Crystal	Symmetry	Theory	Theoretical E$_{gap}$ [eV]	experimental value
PbBi2MgTi2O9	P3c1	HSE06	4.10	-
ScRhO3	R3c	HSE06	3.05	-
Mn$_3$GeO$_8$	C2/m	HSE06	2.38	-
PtGeS	P2$_1$3	HSE06	1.55	-
rutile germanium(IV) oxide	P4$_2$/mnm	HSE06	3.65	band gap = 4.68 eV (rutile, 10 K, optical absorption)
Au$_3$Sn$_2$Si$_3$P$_6$	I$\bar{4}$3m	HSE06	0.29	-
Cs$_2$SnTe$_3$	P$\bar{1}$	HSE06	1.96	-
CaGeN$_2$	R$\bar{3}$m	r²SCAN+rVV10	2.32	-
PbPtS	P213	HSE06	0.42	-
Tl$_2$In$_2$Ga$_2$Te$_9$	P$\bar{4}$	HSE06	1.31	-
β-KBiSe$_2$	-	r²SCAN+rVV10	1.47	band gap = 1.09 eV (powder, diffuse reflectance)
LaCu$_2$Be$_2$C	I4/mmm	r2SCAN	0.00	-
RbTiTaO$_5$	Pnma	HSE06+D3	4.85	-
TiNi6Be2Ga3	P4mm	r2SCAN	0.00	-
ordered Mg$_{0.2}$Zn$_{0.8}$O	I4/m	HSE06	3.17	Mg0.2Zn0.8O (alloy, wurtzite, P63mc): optical gap = 3.75 eV (film, 300 K, nominal composition, Mg fraction 0.1725 by EDX, Tauc plot of absorption)
HXeF	R3m	HSE06	5.32	-
AgIrS$_2$	R3m	HSE06	1.56	-
Zn3InNS3	R3m	r²SCAN+rVV10	0.86	-
ordered ReSe0.5S1.5	P-1	HSE06	1.45	-
La$_4$SbO$_3$SeF	P2	r2SCAN	1.69	-
ordered Mg$_{0.8}$Hg$_{0.2}$S	R3m	HSE06	2.28	-
Ca$_2$OCl$_2$	Ibam	r2SCAN	4.67	-
TaMo$_2$Sn	P4$_2$/mmc	r2SCAN	0.00	-
Ga2Ti3V2O12	C2/m	r²SCAN+U	1.60	-